DFT results

Calculations on the (11-20) WC-type vanadium mononitride surface [P-6m2] (4.1 Å film) with GGA-PBE yield a work function of 4.00 eV. In experiments on VN (Fm-3m), the work function is 3.56 eV.
Calculations on the (11-20) rhombohedral As1 Ga4 P2 Sb1 surface [R3m] (6.1 Å film) with r²SCAN yield an electron affinity of 4.81 eV.
Calculations on a neutral Zn-site vacancy (site 1 of 2) in trigonal cadmium mercury zinc sulfide CdHgZnS3 [P3m1] (36-atom cell) with r²SCAN (remark: doubtful: the moment doesn't fit the electron count, so bands are partly filled on this k-mesh) yield a net spin moment of the cell of 1.555 μB and a largest spin moment on one atom of 0.213 μB.
With MACE-MPA-0 (machine-learned potential), we obtain for cubic perovskite strontium titanium oxide a volume of 12.3 Å³/atom. Measurements on SrTiO3 (Pm-3m) find a volume of 11.91 Å³/atom (diffraction).